Computed values

| Crystal | Symmetry | Case | Functional | Result | experimental value |
|---|---|---|---|---|---|
| Cs2TeF6 | P3m1 | - | DFT-HSE06 | calculated least direct gap 5.88 eV | - |
| CsPdBr3 | P63/mmc | - | r²SCAN+rVV10 | volume 31 Å³/atom | - |
| LiNbB3H | Cm | no spin | DFT-r2SCAN | shear modulus 76 GPa; Young's modulus 180 GPa | - |
| YFe8Co4 | I4/mmm | - | DFT-r2SCAN | largest atomic moment 2.92 μB; magnetisation 1.98 T; size of the spin polarisation at Fermi level 53 %; lead of parallel spins over the best other order 249 meV per magnetic atom | - |
| ThOS | P4/nmm | - | DFT-r2SCAN | shear modulus 68 GPa; Young's modulus 177 GPa | - |
| BeAl2SeS3 | Pnma | - | r²SCANh | energy of formation -1.2 eV/atom | - |
| CoNi7 | P4/mmm | - | DFT-r2SCAN | volume 11 Å³/atom | - |
| Hg2PtF6 | R-3 | - | r²SCAN+rVV10 | calculated band gap 2.3 eV | - |
| Y3NiPd2Tl3 | P-6 | - | DFT-r2SCAN | net moment 0.0 μB/atom | - |
| LiF | P-6m2 | - | DFT-r2SCAN | volume 8 Å³/atom | LiF (Fm-3m): volume 8.17 Å³/atom (diffraction) |
| Ge2Si2BiAs5 | P-3m1 | - | r²SCAN+rVV10 | density 5.23 g/cm³; energy above competing phases 63 meV/atom; cohesive energy 3.58 eV/atom | - |
| Ba2SrMoO6 | I4/m | - | DFT-HSE06 | calculated band gap 3.7 eV | - |
| WNiB2 | Pnma | - | DFT-PBE | volume 9 Å³/atom | - |
| PdPtSe2 | Pmna | - | DFT-HSE06 | calculated least direct gap 0.84 eV | - |
| K2SiAs2 | Ibam | - | DFT-HSE06 | calculated least direct gap 2.08 eV | - |
| Cs3Mn2Cl9 | Cm | - | r²SCAN+U+rVV10 | density 3.45 g/cm³; energy above competing phases 17 meV/atom | - |
| KAlO2 | P212121 | - | DFT-r2SCAN | net moment 0.0 μB/atom | - |
| Zr4Ti5Al3 | P-6m2 | - | DFT-r2SCAN | net moment 0.0 μB/atom | - |
| Li2NdTe2 | P-3m1 | - | r²SCAN+rVV10 | volume 26 Å³/atom | - |
| Ca2FeAlPO3 | P4/nmm | - | DFT-r2SCAN | net moment 0.0 μB/atom | - |
| GeAsSe | Pnna | - | HSEsol | calculated band gap 2.4 eV | - |
| KGe2N3 | C2/c | - | DFT-r2SCAN | net moment 0.0 μB/atom | - |
| Sm2Th3O9 | I-4m2 | - | DFT-r2SCAN | volume 15 Å³/atom | - |
| epsilon-NiIn | - | - | DFT-r2SCAN | volume 17 Å³/atom | - |
| Cr2RuO6 | P42/mnm | - | r²SCAN+U | largest atomic moment 2.04 μB; magnetisation 0.26 T; size of the spin polarisation at Fermi level 100 %; lead of parallel spins over the best other order -121 meV per magnetic atom | - |
| LiBF4 | P1 | - | PBE0 | calculated band gap 11.1 eV | - |
| wurtzite MgS | P63mc | - | r²SCAN+rVV10, harmonic | lowest optical phonon at Γ (negative if imaginary) by r2SCAN 91 cm⁻¹; highest phonon at Γ without the LO shift by r2SCAN 344 cm⁻¹; lowest phonon among the waves that double the cell (negative if imaginary) by r2SCAN 68 cm⁻¹; most imaginary phonon (negative, or 0 if there is none) by r2SCAN 0 cm⁻¹; top of the phonon spectrum by r2SCAN 440 cm⁻¹; mean phonon frequency by r2SCAN 250 cm⁻¹ | MgS (Fm-3m): highest zone-centre phonon 240 cm⁻¹ (infrared spectroscopy) |
| SrAcInO4 | P21/c | spin-unpolarized | DFT-r2SCAN | energy of formation -2.8 eV/atom | - |
| Mn2CrCl6 | Pnnm | - | r²SCAN+U | density 3.02 g/cm³ | - |
| LiMnCrF6 | P321 | - | r²SCAN+U | calculated band gap 3.5 eV | - |
| CsRb2AuF4 | P-3m1 | - | DFT-r2SCAN | energy of formation -2.3 eV/atom | - |
| BaPtTe2 | Cmcm | - | r²SCAN+rVV10 | volume 33 Å³/atom | - |